## orthorhombic InS (No. 58)
HSE06 results
theoretical smallest direct gap: 2.339 eV
expt.: smallest direct gap 2.58 eV (orthorhombic, single crystal, 10 K, optical absorption)

## SrCaMgSe3 (No. 15)
LDA results
theoretical smallest direct gap: 2.300 eV